First-principles data

Formula	Symmetry	Case	experimental value	Method	Remark	Result
BiO2Sc2	I4/mmm	-	-	PBEsol	without LO-TO splitting	highest phonon wavenumber at q = 0 (without LO–TO splitting) 586 cm-1
PtScZn	Cmcm	-	-	HSE06	-	calculated electronic band gap 0.00 eV
Al2Cu3O6Y	C2/m	-	-	HSE06	-	volume per atom 11.6 Å³/atom
CuIr2Zn	P4mm	uniaxially strained by +1.5% along [100], zero transverse strain	-	r2SCAN	-	density of states within about 0.2 eV of the Fermi energy 0.715 states/eV per atom; average vF 3.629 10⁵ m/s; E(ε) − E(0) 3.855 meV/atom; uniaxial tensile stress (negative in compression) 5.797 GPa
Al3Li4	Immm	-	-	r2SCAN	-	crystallographic density Dx 1.570 g/cc; average nearest-neighbor distance ⟨dNN⟩ 2.763 Å; cell length a 2.779 Å; cell parameter along the b axis 4.156 Å; c lattice constant 19.91 Å; average Li-site bond length (12 nearest neighbors) 2.861 Å
Cl5FRaSn	Cm	-	-	HSEsol	-	calculated electronic band gap 3.81 eV
SSeTe2Zn4	I-42m	-	-	Stillinger-Weber (force field)	-	shear modulus (VRH average) 32.88 GPa; E_VRH 87.02 GPa; C11 121.9 GPa; C12 73.36 GPa; C13 62.68 GPa; C33 103.7 GPa
chalcopyrite N2SnZn	-	(001)-plane biaxial strain: +1%, cell clamped out of plane	-	r2SCAN	-	lowest Γ-point phonon frequency excluding acoustic modes (imaginary reported as negative) 142.1 cm-1
AsBiHf4Sb2Ti4	Amm2	-	-	HSE06	doubtful: the cell and its end members may not have kept one structure	excess enthalpy over a mechanical mixture of I4mm Hf2Ti2BiSb and I4mm Hf2Ti2AsSb 26.92 meV/atom
CoGaRuZr	F-43m	-	-	r2SCAN	-	formation enthalpy -0.51 eV/atom
rhombohedral S2W	-	sheared by +3.6% between the [11-20] and [1-100] axes	S2W (P63/mmc): highest zone-centre phonon 438 cm⁻¹ (at 300 K, by infrared reflectance, on a pressed pellet)	r2SCAN+D3(BJ)	without LO-TO splitting	highest phonon wavenumber at q = 0 (without LO–TO splitting) 439 cm-1
CaNa2SSiTe3	Cm	-	-	AM05	-	formation enthalpy -0.88 eV/atom
Ag2CaSeTe	P3m1	-	-	PBEsol	-	hole effective mass (harmonic mean over directions) 0.169 m₀; shear modulus (VRH average) 19.97 GPa; E_VRH 53.44 GPa; C11 84.96 GPa; C12 43.91 GPa
MgPb4Se4Te	I4/m	-	-	r2SCAN	-	electron effective mass 0.20 m₀
CSZr2 MAX phase	-	+3% isotropic strain within the (10-10) plane	unstrained CSZr2 (211 MAX phase, hexagonal, P63/mmc): resistivity 176 μΩ cm (ceramic, 99.2% dense, 293.15 K, four-probe)	PBEsol	-	intrinsic resistivity at 300 K 16.9 μΩ cm
Al4HgIn3Zn4	I4mm	-	-	r2SCAN	doubtful	density of states within about 0.4 eV of the Fermi energy 0.301 states/eV per atom
BrNaO2Sr2	R-3m	-	-	PBEsol	-	volume per atom 23.1 Å³/atom
GaLi2Mg2O6Tl	C2	+0.75% isotropic strain within the (001) plane	-	r2SCAN	-	cell length a 5.284 Å; cell parameter along the b axis 9.196 Å; c lattice constant 5.203 Å; crystallographic density Dx 5.981 g/cc; average nearest-neighbor distance ⟨dNN⟩ 2.059 Å; shortest Li–X distance (X in the first shell) 2.082 Å
CGe9	R3m	-	-	SevenNet-l3i5 (machine-learned potential)	-	shear modulus (VRH average) 25.53 GPa; E_VRH 67.88 GPa; C11 93.09 GPa; C12 47.21 GPa; C13 49.72 GPa; C33 122.2 GPa
AuSb	Cmcm	-	-	r2SCAN	-	density of states within about 0.2 eV of the Fermi energy 0.353 states/eV per atom; average vF 8.601 10⁵ m/s
monoclinic wolframite NbO4Sc	-	+1% uniaxial deformation along [001]	-	PBEsol	-	lowest Γ-point phonon frequency excluding acoustic modes (imaginary reported as negative) 134.9 cm-1; mean high-frequency relative permittivity 5.481; zero-frequency electronic refractive index (directional average) 2.341
Mg3CdSe4	P-43m	-	-	HSE06	-	calculated electronic band gap 3.01 eV
MgPb3S4	C2/m	-	-	SevenNet-l3i5 (machine-learned potential)	-	shear modulus (VRH average) 26.65 GPa; E_VRH 68.24 GPa; Voigt-Reuss-Hill Poisson ratio ν_VRH 0.280; longitudinal sound speed in the polycrystalline material 3.679 km s⁻¹; shear sound speed (polycrystalline) 2.034 km s⁻¹; elastic Debye temperature θD 230.9 K
MgSc2N	P63/mmc	-	-	PBEsol	without LO-TO splitting	highest phonon wavenumber at q = 0 (without LO–TO splitting) 483 cm-1